Task: estimate the GW (G₀W₀@PBE) result for YAl3N4 (Pm-3m, no. 221) (in the ScAl3N4 lattice).
Answer: calculated band gap 2.72 eV

Q: What does PET-MAD-S 1.6+D3(BJ) (machine-learned potential) give for NaCuSe (P4/nmm) (+0.8% biaxial strain in the (110) plane)?
A: The lowest zone-centre optic mode frequency (negative when imaginary) is 65.92 1/cm.

Task: estimate the r²SCAN result for MgCdTe2 (P4/mmm, no. 123) (remark: without LO-TO splitting).
Answer: highest optical phonon frequency at Γ 140 1/cm

Q: What does vdW-DF-cx give for MoReSe4 (P-6m2, no. 187)?
A: The mean density of states in a window of roughly ±0.2 eV centred on E_F is 0.563 states/eV per atom.

Q: What does MACE-MPA-0+D3(BJ) (machine-learned potential) give for wurtzite CdO (P63mc)?
A: The bulk modulus K is 96 GPa.
In the lab, CdO (Fm-3m) shows a bulk modulus of 140 GPa.

Q: What does PW91 give for Fe2RhCo (P4/mmm, no. 123) (under +3.38% shear between [100] and [001])?
A: The mean density of states in a window of roughly ±0.2 eV centred on E_F is 0.894 states/eV per atom, the ⟨v_F⟩ is 2.741 10⁵ m/s, the spin polarization near the Fermi level is -64.87 % and the highest spin magnetic moment among all atomic sites is 2.874 Bohr magnetons.

Q: What does r²SCAN give for V3InN4 (Pm-3m, no. 221) (remark: not the ground state)?
A: The calculated band gap is 0.00 eV.

Q: What does PBE give for In4SbAs3 (P-43m, no. 215) (+3% (001) biaxial strain)?
A: The average volume per atom is 32.1 Å3/atom.

Q: What does LDA give for CaMnBi2 (P4/nmm) (remark: not the ground state)?
A: The mean density of states in a window of roughly ±0.2 eV centred on E_F is 0.726 states/eV per atom, the spin polarization near the Fermi level is -13.63 % and the highest spin magnetic moment among all atomic sites is 3.343 Bohr magnetons.
As measured, it has an ordered moment of 3.73 μB (for Mn, at 10 K, by neutron diffraction, on a powder).

Task: estimate the PBE result for ScSn3Si4 (Pm-3m, no. 221).
Answer: cell length a 5.630 Å, ρ 4.777 g cm⁻³, mean NN distance 2.815 Å, shortest bond length from Sc to its first coordination sphere 2.815 Å and longest Sc–X distance (X = first-shell neighbor) 2.815 Å

Task: estimate the PET-MAD-S 1.6 (machine-learned potential) result for Ge4Si3 (R3m, no. 160) (-3.6% (0001) biaxial strain, out-of-plane dimension fixed).
Answer: strain-induced change in total energy 36.83 meV/atom and average in-plane stress (tensile positive) -8.265 GPa

Q: What does PET-OMAD-S (machine-learned potential) give for gamma-TiAl (in the TiGa lattice)?
A: The bulk modulus K is 126 GPa.
In experiments on unstrained TiAl (γ, P4/mmm), the bulk modulus is 110 GPa (298 K).